## Al4Si (I4/m)
LDA results
remark: doubtful: it includes the strain energy of another functional's geometry
formation enthalpy: 0.06 eV/atom

## YCo2AlC (Cmcm)
HSE06 results
remark: doubtful: it includes the strain energy of another functional's geometry
formation enthalpy: -0.18 eV/atom

## gamma-CsPbI3 (Pnma)
SevenNet-0 (machine-learned potential) results
formation enthalpy: -1.20 eV/atom
observed: formation enthalpy -538.9 kJ/mol (solution calorimetry in DMSO)

## Ca2Ir4InGe3 (P-4m2)
PBEsol results
formation enthalpy: -0.54 eV/atom

## ScNiSn (Pnma)
HSE06 results
remark: doubtful: it includes the strain energy of another functional's geometry
formation enthalpy: -0.72 eV/atom

## WPt5Zn4 (P4/mmm)
r2SCAN results
formation enthalpy: -0.54 eV/atom

## ScHfPt4Si2 (Amm2)
AM05 results
remark: doubtful: it includes the strain energy of another functional's geometry
formation enthalpy: -1.14 eV/atom

## Rb4Cd4O2Se3S (P1)
MACE-MPA-0 (machine-learned potential) results
formation enthalpy: -1.05 eV/atom